Computed values

TM run on MgCd3Te4 in P3m1, No. 156 finished: volume = 34.1 A^3/atom
rVV10 run on CuC2N2Se2 in P-1, No. 2 finished: ΔHf = 0.32 eV/atom
SevenNet-l3i5 (machine-learned potential) run on Ti3Fe2Zn in P4/mmm, at 7.5 GPa (remark: without LO-TO splitting) finished: highest Γ-point phonon frequency = 314 1/cm
r²SCAN run on PbSn4S5 in R-3m, No. 166 finished: ΔHf = -0.46 eV/atom
r²SCAN run on Hg7Se3Te4 in R3m, No. 160 finished: unit-cell parameter a = 4.535 Å, c-axis lattice parameter = 77.63 Å, crystal density = 7.753 g cm⁻³, average nearest-neighbor distance ⟨dNN⟩ = 2.745 Å
PET-OMAD-S (machine-learned potential) run on ZnAl3 in P-6m2 finished: bulk modulus = 78 GPa
DD-r2SCANH+SOC run on HgGa4P4Se in R3m, No. 160 finished: calculated lowest direct bandgap = 1.633 eV
r²SCAN run on Ta3MoO6 in R3 finished: lowest optical-branch frequency at the BZ center (negative for an imaginary mode) = -131.8 1/cm
HSE run on Na2PdH4 in I4/mmm, No. 139 finished: volume = 13.2 A^3/atom
PET-MAD-S 1.6 (machine-learned potential) run on YAg3Ge in P4mm, No. 99 finished: volume = 20.3 A^3/atom
GGA-PBEsol run on indium(III) arsenate in I-4, No. 82 finished: electron effective mass = 0.52 m₀
PBEsol on HSE06 bands + spin-orbit coupling run on Ge2Si in I41/amd, -1% biaxial strain in the (110) plane (remark: doubtful) finished: electron mobility averaged over all directions at 300 K = 1104 cm2/V·s, mean μe in the strained plane at 300 K = 870.5 cm2/V·s, μe at 300 K (⊥ strained plane) = 1571 cm2/V·s, out-of-plane hole mobility at 300 K (normal to the strain plane) = 3000 cm2/V·s
LDA run on Pd5Pt in P4/mmm, No. 123, keeping the Pd5Ni lattice finished: average DOS within approximately ±0.2 eV of the Fermi level = 1.958 states/eV per atom
GGA-PBEsol run on Ta3TiC2Sn2 in P3m1, No. 156 finished: intrinsic resistivity at 300 K = 22.1 μΩ·cm
GW (G0W0 from PBEsol) run on Cs4Cu4Te3Se in Cm, No. 8, -4.5% [100] uniaxial strain, lateral dimensions fixed finished: calculated E_gap = 2.38 eV
GGA-PBEsol run on CaNiBN in P4/nmm, No. 129 finished: unit-cell parameter a = 3.487 Å, c-axis lattice parameter = 7.557 Å, crystal density = 4.466 g cm⁻³, average nearest-neighbor distance ⟨dNN⟩ = 1.826 Å; vs observed: a = 3.536 Å (tetragonal), density = 4.309 g/cm³ (tetragonal, from X-ray cell)
optB86b-vdW run on In3Zn2Sn in P4/mmm, No. 123 finished: average DOS within approximately ±0.2 eV of the Fermi level = 0.429 states/eV per atom
AM05 run on YNi4Sn in Cmmm finished: average DOS within approximately ±0.2 eV of the Fermi level = 0.779 states/eV per atom
GGA-PBEsol run on Cs3NaMoWO8 in P3m1, No. 156, +1% (0001) biaxial strain finished: energy relative to the unstrained structure = 0.751 meV/atom, average in-plane normal stress (+ tensile, − compressive) = 0.586 GPa
GGA-PBEsol run on BaMgAg2Te2F2 in P4mm, No. 99 finished: ΔHf = -1.59 eV/atom
r2SCAN+SOC run on ScZrW4 in F-43m, No. 216, -1.5% (111) biaxial strain finished: volume = 18.1 A^3/atom
GGA-PBEsol run on β-gallium(III) nitride, +2.4% biaxial (110) strain at constant perpendicular cell length (remark: without LO-TO splitting) finished: highest Γ-point phonon frequency = 506 1/cm; vs observed: unstrained GaN (F-43m): highest zone-centre phonon = 552 cm⁻¹
MACE-MPA-0+D3(BJ) (machine-learned potential) run on Y2Br4ICl in Cm, No. 8 finished: ΔHf = -2.18 eV/atom
LDA run on TaNbCSe2 in C2/m (remark: doubtful: it includes the strain energy of another functional's geometry) finished: formation energy referenced to the R-3m phases of Nb2CSe2 and Ta2CSe2 = -2.169 meV/atom